## Ga<sub>3</sub>PtY<sub>2</sub> (space group Cm)
r²SCAN results
heat of formation: -0.96 eV atom⁻¹

## Li<sub>4</sub>O<sub>3</sub>H<sub>3</sub>Br (space group P2<sub>1</sub>/m)
diffusion Monte Carlo on cohesion (with LDA's fixed nodes, against r²SCAN) results
DMC correction to the cohesive energy: 0.09 eV atom⁻¹

## Ga<sub>3</sub>Ca<sub>5</sub> (space group I4/mcm)
r²SCAN results
computed band gap E<sub>g</sub>: 0.00 eV

## Sr2CuF6 (space group Cmce)
r²SCAN+U+rVV10 results
density: 4.44 g cm⁻³
E<sub>hull</sub> (compound itself excluded from the hull): 3 meV/atom
measured: Sr2CuF6 (P-4b2): density 4.29 g/cm³ (powder, direct density measurement)

## PdSrSb (space group P-6m2)
r²SCAN+rVV10 results
density: 6.52 g cm⁻³
E<sub>hull</sub> (compound itself excluded from the hull): -28 meV/atom
crystal binding energy relative to isolated atoms: 4.04 eV atom⁻¹
electronic density of states at the Fermi level N(E<sub>F</sub>): 0.49 per eV per atom

## Cd<sub>2</sub>CaP<sub>2</sub> (space group P-3m1)
AFQMC on cohesion (against r²SCAN) results
AFQMC correction to the cohesive energy: -0.09 eV atom⁻¹

## Al<sub>2</sub>CaAs<sub>2</sub> (space group R-3m), (10-14) face
r²SCAN+rVV10 results
surface formation energy: 0.71 J m-2

## MnCs<sub>3</sub>H<sub>5</sub> (space group I4/mcm)
r²SCAN results
heat of formation: -0.26 eV atom⁻¹

## SnSi<sub>2</sub>O<sub>6</sub> (space group C2/c)
an optimally tuned hybrid (PBE-based, with a spin-orbit correction) results
computed lowest direct band gap minus fundamental band gap from the optimally tuned hybrid: 0.07 eV

## Mg5Se4S (space group Immm)
AFQMC on cohesion (with the RPA's size correction) results
E<sub>coh</sub> (AFQMC): 3.69 eV atom⁻¹
fraction of the cohesive energy due to electron correlation: 33 %

## W<sub>2</sub>VTi (space group Fm-3m)
r²SCAN+DMFT at 600 K with a fixed double counting results
proportion of states on the magnetic ions at the poorer edge of the DMFT band gap, defined as 0 if the gap is absent or set by a broad band: 0.00 %

## Mg<sub>2</sub>K<sub>3</sub>Cl<sub>7</sub> (space group I4/mmm)
r²SCAN results
magnetic moment per atom: 0.00 μB/atom

## Al<sub>2</sub>Mg<sub>3</sub>Se<sub>6</sub> (space group R3), (02-21) face
r²SCAN results
surface formation energy: 0.53 J m-2

## GaPdEr (space group Pnma)
r²SCAN results
heat of formation: -0.96 eV atom⁻¹

## BiBaNa (space group P-62m)
r²SCAN results
density: 5.50 g cm⁻³
E<sub>hull</sub> (compound itself excluded from the hull): -76 meV/atom
crystal binding energy relative to isolated atoms: 2.77 eV atom⁻¹

## V<sub>8</sub>Sr<sub>16</sub>O<sub>31</sub> (space group P1)
r²SCAN+U results
volume per atom: 13.6 Å³ per atom

## Ni<sub>7</sub>Ca<sub>2</sub> (space group R-3m)
r²SCAN results
modulus of rigidity: 59 GPa
E: 152 GPa

## Tl<sub>2</sub>RbGeS<sub>3</sub> (space group C2/m)
GW (G0W0@r²SCAN) results
computed band gap E<sub>g</sub>: 2.73 eV

## Cu<sub>4</sub>Pd (space group P4<sub>2</sub>/m)
r²SCAN results
heat of formation: -0.07 eV atom⁻¹

## Fe<sub>4</sub>Nb<sub>4</sub>Si<sub>7</sub> (space group I4/mmm)
r²SCAN results
density: 6.63 g cm⁻³
E<sub>hull</sub> (compound itself excluded from the hull): -25 meV/atom
crystal binding energy relative to isolated atoms: 5.67 eV atom⁻¹
electronic density of states at the Fermi level N(E<sub>F</sub>): 0.50 per eV per atom

## Bi<sub>2</sub>Sr<sub>2</sub>Ba<sub>2</sub>O (space group I4/mmm)
r²SCAN+rVV10 results
volume per atom: 33.7 Å³ per atom

## Ge<sub>2</sub>TeS<sub>2</sub> (space group Cc)
r²SCAN+rVV10 results
magnetic moment per atom: 0.00 μB/atom

## LiH2PO4 (space group Pna21)
r²SCAN results
volume per atom: 10.2 Å³ per atom
measured: volume 10.29 Å³/atom (diffraction)

## Fe<sub>3</sub>CeB<sub>2</sub> (space group Cmmm)
r²SCAN results
heat of formation: -0.18 eV atom⁻¹

## MgGa2HfN4 (space group I-42m)
r²SCAN results
ε<sub>elec</sub> from r2SCAN: 5.58

## SrGe(BO3)2 (space group R-3)
r²SCAN results
bulk modulus B<sub>0</sub>: 132 GPa

## tetragonal Fe<sub>2</sub>B (space group I4/mcm), (101) face
r²SCAN results
work function: 4.13 eV
measured: Fe2B (I4/mcm): work function 3.3 eV

## Ba2HfO4 (space group I4/mmm)
r²SCAN results
density: 7.34 g cm⁻³
E<sub>hull</sub> (compound itself excluded from the hull): -10 meV/atom
crystal binding energy relative to isolated atoms: 6.54 eV atom⁻¹

## ScCo3B2 (space group P6/mmm)
r²SCAN results
modulus of rigidity: 144 GPa
E: 357 GPa

## double perovskite RuDySr<sub>2</sub>O<sub>6</sub>
r²SCAN+rVV10 results
volume per atom: 13.6 Å³ per atom

## TlSe-type TlInS2 (space group I4/mcm)
r²SCAN results
bulk modulus B<sub>0</sub>: 28 GPa

## Cs2K4Zn2O5 (space group P42/mnm), no spin
r²SCAN+rVV10 results
modulus of rigidity: 7.1 GPa
E: 20.3 GPa